With PBE+D3(BJ), we obtain for TiS3 (titanium trisulfide) [No. 11] ((001) biaxial strain, ε_∥ = +1.5%, ε_⊥ = 0) an energy relative to the unstrained cell of 3.582 meV/atom and a mean in-plane stress, positive in tension of 2.328 GPa.
Calculations on an ultrathin sheet of Sn3S2Se4 (biaxial strain ε_∥ = +0.8%) with DFT (PBEsol) (remark: doubtful) yield an ionization energy of 6.04 eV.
With MACE-MPA-0 (machine-learned potential), we obtain for Al3GaCdMgO8 [No. 160] an elastic constant C44 of 59.53 GPa.
Calculations on hexagonal NiMnGe (under uniaxial strain of -3% in the [1-100] direction) with DFT (PBE) yield a net moment of 0.96 μB/atom.
Calculations on GaB2N3 [No. 44] ((001) biaxial strain, ε = -0.8%) with DFT-LDA yield a calculated band gap of 2.77 eV.
With DFT (r2SCAN), we obtain for GaInSe3 [No. 155] a volume of 23.7 Å³/atom.
Calculations on vacancy-ordered double perovskite cesium hexachloroplatinate with PBE0 yield a calculated band gap of 4.22 eV. In the lab, it shows an optical gap of 2.16 eV (powder).
Calculations on HT-lithium cobalt oxide with DFT (PBE) (remark: doubtful) yield a static permittivity of 17.3.
Calculations on Sn3Fe13 [No. 221] with DFT (PBE) yield a density of states within about 0.4 eV of the Fermi level of 0.870 states/eV per atom, a spin polarisation near the Fermi level of -23.95 % and a largest spin moment on one atom of 2.626 μB.
Calculations on FeCo2 [I4/mmm] with DFT (r2SCAN) yield a calculated band gap of 0.00 eV.
With DFT (PBEsol), we obtain for orthorhombic dinickel silicide ((001) biaxial strain, ε = -3%) a lattice constant a of 4.767 Å, a lattice constant b of 3.589 Å, a lattice constant c of 7.237 Å, a density of 7.802 g/cm³, a mean distance to the nearest neighbour of 2.274 Å and a shortest distance from Si to its first shell of neighbours of 2.272 Å. Experiment gives Ni2Si (orthorhombic Co2Si-type, Pnma) a = 7.061, b = 4.992, c = 3.741 Å (300 K, Pbnm setting, powder x-ray diffraction, on the paper's own axes). Experiment gives unstrained Ni2Si (Pnma) a density of 7.4 g/cm³ (300 K).
Calculations on Ge3Si [C2/m] (-2% biaxial strain in the (001) plane) with DFT (PBEsol) yield a volume of 21.6 Å³/atom.
Calculations on Mg2Cd4S3Se3 [P3m1] (at 4 GPa) with GLLB-SC yield a hole mass (harmonic mean over directions) of 0.493 m_e.
Calculations on Ba2TaSnO6 [P4/mmm] with MACE-MPA-0 (machine-learned potential) (remark: without LO-TO splitting) yield a top optical phonon of 621 cm-1.
Calculations on VCoLi2F7 [No. 74] with PBE+U yield an energy of formation of -2.90 eV/atom.
With DFT (PBEsol), we obtain for Ti2CaBaO6 [No. 44] ((001) biaxial strain, ε = -2%) (remark: doubtful) a hole mass (harmonic mean over directions) of 1.538 m_e.
With DFT (PBE), we obtain for AuAgLa [No. 187] an energy of formation of -0.59 eV/atom.
With DFT (r2SCAN), we obtain for WP2 [Pa-3] a volume of 17.3 Å³/atom. Experimentally, WP2 (Cmc21) has a volume of 14.64 Å³/atom (diffraction).
Calculations on AgZr [No. 166] with PET-MAD-S 1.6 (machine-learned potential) yield a shear modulus (Hill average) of 12.14 GPa, a Young's modulus (Hill average) of 34.40 GPa, an energy relative to the P4/nmm structure of 284.7 meV/atom, a Poisson's ratio (Hill average) of 0.417, a longitudinal speed of sound in a polycrystal of 3.240 km/s and a transverse speed of sound in a polycrystal of 1.224 km/s.
With DFT (PBEsol), we obtain for AlGa5N6 [No. 156] (under uniaxial strain of +0.5% in the [11-20] direction) a mean electron mass of 0.19 m_e.
With DFT (PBE), we obtain for antifluorite rubidium selenide [No. 225] (remark: without LO-TO splitting) a top optical phonon of 93 cm-1.
Calculations on an ultrathin sheet of PbGeCTe (biaxial strain ε_∥ = +2%) with rSCAN (remark: doubtful) yield an energy relative to the unstrained cell of 13.41 meV/atom.
With DFT (PBEsol), we obtain for Zn4SiGe3N8 [No. 1] a calculated smallest direct gap of 1.915 eV.
Calculations on SnSi2 [No. 119] ((110) biaxial strain, ε = -0.8%) with DFT (PBEsol) yield an energy relative to the unstrained cell of 1.192 meV/atom and a mean in-plane stress, positive in tension of -0.980 GPa.